* tetragonal Ag₃Pd₄Te (space group I4/mmm), V_Ag (q = 0) center (14-fold site), 32-atom supercell, referenced to the pure elements: r²SCAN formation energy 1.1 eV
* rhombohedral Au₄LaMg₂Zn (space group R3̄m), (112̄0) surface plane, 9.0 Å slab: r2SCAN+D3(BJ)-ATM work function 3.8 eV
* rhombohedral BeCdMg₂S₄ (space group R3m), In_Cd center (site 1 of 2), on 1 of 6 sublattice sites: PBEsol substitution energy 1.2 eV
* monoclinic NiO₄W, Fe_W center, on 1 of 4 sublattice sites: PBEsol (remark: not the ground state; doubtful: the moment doesn't fit the electron count, so bands are partly filled on this k-mesh) net spin moment of the cell 8.897 μB, largest spin moment on one atom 1.828 μB
* monoclinic B₄Co₃Fe (space group Cm): PBEsol bulk modulus 321 GPa
* hexagonal InZr₃ (space group P6₃/mmc), Cd_In center (site 2 of 2), on 1 of 8 sublattice sites: HISS density of states within about 0.4 eV of the Fermi level 0.724 states/eV per atom
* orthorhombic BaSi₂ (space group Pnma), Mo_Si center (site 1 of 3), on 1 of 16 sublattice sites: M06-SX (remark: doubtful) calculated widest gap near the Fermi level 0.561 eV, calculated gap between filled and empty levels 0.561 eV, net spin moment of the cell 2 μB; vs observed: undoped BaSi2 (Pnma): band gap 1.24 eV (diffuse reflectance)
* monoclinic Hf₂Se₈VZr (space group P2/m), Ta_Hf center (site 1 of 2), on 1 of 4 sublattice sites: PBEsol density of states within about 0.4 eV of the Fermi level 0.289 states/eV per atom, spin polarisation near the Fermi level 61.04 %, net spin moment of the cell 3.006 μB, largest spin moment on one atom 1.919 μB
* trigonal Al₄CN₃Zr₈ (space group P3̄m1), P_N center (site 2 of 2), on 1 of 9 sublattice sites: PBEsol substitution energy 2.1 eV
* hexagonal La₂P₂PtRh (space group P6̄m2), (112̄0) surface plane, 8.3 Å slab: r²SCAN mean distance to the nearest neighbour 2.562 Å, distance between the film's outermost nuclei 6.438 Å, shortest distance between two atoms 2.302 Å
* tetragonal B₂CoIrSr (space group I4̄m2), (100) surface plane, 5.6 Å slab: PBEsol work function 4.1 eV
* cubic Al₁₆Pt₇Ti₆ (space group Fm3̄m), Ni_Pt center (site 1 of 2), on 1 of 7 sublattice sites: SCAN (remark: doubtful: it includes the strain energy of another functional's geometry) substitution energy 1.7 eV
* monoclinic ordered Sn₀.₄₅Ge₀.₁₅Si₀.₄ (space group C2): r²SCAN density 4.682 g/cm³, mean distance to the nearest neighbour 2.548 Å, lattice constant a 5.975 Å, lattice constant b 30.02 Å, lattice constant c 5.975 Å, β of the conventional cell 90.21 °
* monoclinic Ba₃Ga₂Si₄ (space group C2/m), (001) surface plane, 8.8 Å slab: r2SCAN+SOC density of states within about 0.2 eV of the Fermi level 0.254 states/eV per atom
* trigonal O₆SrTeZr (space group P312), Liᵢ (q = 0) center, 27-atom supercell, referenced to the pure elements: rSCAN (remark: doubtful: it includes the strain energy of another functional's geometry) formation energy -1.3 eV
* orthorhombic PtW (space group Amm2), Co_Pt center (next to 4 Pt and 8 W), on 1 of 18 sublattice sites: BEEF-vdW (remark: doubtful: it includes the strain energy of another functional's geometry) substitution energy 0.7 eV